r2SCAN0 gives TlY2F7 [No. 65] a magnetic moment of 0.00 μB per atom.

r2SCAN+U predicts that LiFe2F6 [P321] has a theoretical least direct gap of 0.98 eV.

DFT-r2SCAN gives Ti2NiAl3 [No. 63] (remark: the magnetic order is undecided) a largest atomic moment of 0.71 μB, a magnetisation of 0.00 T, a size of the spin polarisation at Fermi level of 0.0 % and a lead of parallel spins over the best other order of -1 meV per magnetic atom.

r2SCAN+rVV10 gives AlPO3 [No. 148] a formation energy of -2.48 eV per atom.

r2SCAN+rVV10 predicts that Eu2FeP2 [No. 164] has a volume of 21.6 Å³ per atom.

DFT-HSE06 predicts that BaHfWO6 [No. 149] has a theoretical band gap of 4.85 eV.

r2SCAN+rVV10 gives manganese monouranate [No. 74] a largest atomic moment of 3.90 μB, a magnetisation of 0.78 T and a lead of parallel spins over the best other order of 10 meV per magnetic atom.

DFT-r2SCAN predicts that GdPaPt2 [No. 11] (remark: the magnetic order is undecided) has a magnetic moment of 1.87 μB per atom.

PBEsol against the same mixture gives LuCuSe2 [P21/c] (compare: mixture) an energy in PBEsol above the mixture of its competing phases of 20 meV per atom.

DFT-r2SCAN predicts that Ti3BC [No. 166] has a volume of 12.3 Å³ per atom.

DFT-r2SCAN predicts that V3SiB4 [No. 166] has a magnetic moment of 0.27 μB per atom.

DFT-r2SCAN gives barium lithium fluoride [No. 221] a density of 5.29 g/cm³, an energy above competing phases of -18 meV/atom and a cohesive energy of 5.05 eV/atom. As measured, it has a density of 5.237 g/cm³ (cubic, 293 K, X-ray density).

DFT-r2SCAN gives KScO2 [No. 122] a magnetic moment of 0.00 μB per atom.

r2SCAN+rVV10 predicts that KAg2P3 [C2/c] has a bulk modulus of 57 GPa.

DFT-r2SCAN predicts that CoMn2Cr2O8 [No. 44] has a volume of 10.7 Å³ per atom.

an optimally tuned hybrid (PBE-based, with a spin-orbit correction) predicts that Ba3Hf2SnO9 [P-3m1] has a theoretical excess of the least direct gap over the band gap, by the optimally tuned hybrid of 0.24 eV.

r2SCAN+U predicts that SrCr2O4 [No. 63] has a largest atomic moment of 2.40 μB, a magnetisation of 0.00 T and a lead of parallel spins over the best other order of -38 meV per magnetic atom.

DFT-r2SCAN predicts that TmAgF4 [No. 11] has a formation energy of -3.40 eV per atom.

the learned potential PET-MAD, at its own relaxed structure and not DFT's gives TiOsP2 [P21/m] a volume in a learned potential, at its own relaxed structure of 14.87 Å³ per atom, a formation energy in a learned potential, at its own relaxed structures of -0.761 eV per atom and an energy above rivals in a learned potential, at its own relaxed structures of 153 meV per atom.

DFT-r2SCAN gives EuPtAs [No. 109] a shear modulus of 36 GPa and a Young's modulus of 96 GPa.

r2SCAN+U+rVV10 gives Rb2MoCl4 [No. 123] a largest atomic moment of 2.66 μB, a magnetisation of 0.00 T and a lead of parallel spins over the best other order of -70 meV per magnetic atom.

DFT-r2SCAN gives La2Mg17 [No. 166] a magnetic moment of 0.00 μB per atom.

DFT-r2SCAN predicts that Gd2Au3Bi3 [Imm2] has a volume of 29.3 Å³ per atom.

DFT-r2SCAN gives skutterudite-type nickel triphosphide a volume of 14.8 Å³ per atom. As measured, it has a volume of 14.92 Å³/atom (diffraction).

DFT-r2SCAN gives Rb2Mg3SiAs4 [No. 21] a density of 3.49 g/cm³, an energy above competing phases of -10 meV/atom and a cohesive energy of 2.98 eV/atom.

DFT-r2SCAN predicts that antifluorite dilithium sulfide has a formation energy of -1.52 eV per atom. Measurements on it find a formation enthalpy of -446.6 kJ/mol (298 K).

DFT-PBE gives AgNdS2 [No. 14] a formation energy of -1.31 eV per atom.

r2SCAN+D4 predicts that PCl9 [P4/nmm] has a density of 1.99 g/cm³ and an energy above competing phases of 11 meV/atom.

r2SCAN+U gives AgCrO3 [No. 15] a magnetic moment of 0.20 μB per atom.

r2SCAN+U gives MgWMoO4 [No. 46] a volume of 12.0 Å³ per atom.

HSE06+D3 gives CNBr [No. 59] a theoretical band gap of 6.43 eV.

r2SCAN+rVV10 gives thallium monobromide [No. 148] a theoretical band gap of 2.61 eV. As measured, TlBr (Pm-3m) has a band gap of 2.7 eV.